DFT results

formula  space group  measured  functional  cell volume per atom [Å³ per atom]
HfGeTe4  Cmc2_1, No. 36  volume 29.03 Å³/atom (290 K, diffraction)  r2SCAN+rVV10  30
Cd4BeS5  I-4, No. 82  -  r2SCAN  23